{"formula": "Ge2Bi2Se5", "case": "sheet, -0.5% biaxial strain in its plane", "xc": "HSE06", "average nearest-neighbor distance [angstrom]": 2.822, "vertical height h between the lowest and highest atoms [angstrom]": 13.54, "shortest Ge–neighbor distance in the first coordination shell [angstrom]": 2.818, "d_max from Ge to its first coordination shell [angstrom]": 2.836}
{"formula": "tetragonal Mg₂ZnSe₂Te", "sg": "I-4m2, #119", "xc": "evGW0@r2SCAN", "theoretical minimum direct energy gap [eV]": 3.443}
{"formula": "YbCl2", "sg": "Pnnm", "xc": "HSE06", "remark": "4f levels left out", "theoretical minimum direct energy gap [eV]": 6.922, "isotropic shear modulus μ (Hill approximation) [GPa]": 13.80, "E_VRH [GPa]": 34.75, "Hill-averaged Poisson ratio": 0.259, "polycrystalline longitudinal sound velocity [km s⁻¹]": 2.945, "polycrystalline shear wave velocity [km s⁻¹]": 1.678}
{"formula": "SrCu2AsF8", "sg": "P-1", "xc": "HSE06", "maximum local spin moment [μB]": 0.439}
{"formula": "orthorhombic BeCu₂SiS₄", "sg": "Aem2, #39", "xc": "GGA-PBEsol", "enthalpy of formation [eV/atom]": -0.65}
{"formula": "CoNi2Se4", "sg": "C2/m", "case": "+1% biaxial strain in the (010) plane, other dimensions held", "xc": "PBEsol+DMFT", "theoretical band gap [eV]": 0.00}
{"formula": "φ-AgIn₂", "sg": "I4/mcm, #140", "xc": "MACE-MPA-0 (machine-learned potential)", "volume [A^3/atom]": 23.3, "measured": "volume 22.17 Å³/atom (diffraction)"}
{"formula": "monoclinic Na₃CrH₆", "sg": "C2/m, #12", "xc": "r²SCAN", "electron effective mass [m_0]": 0.82}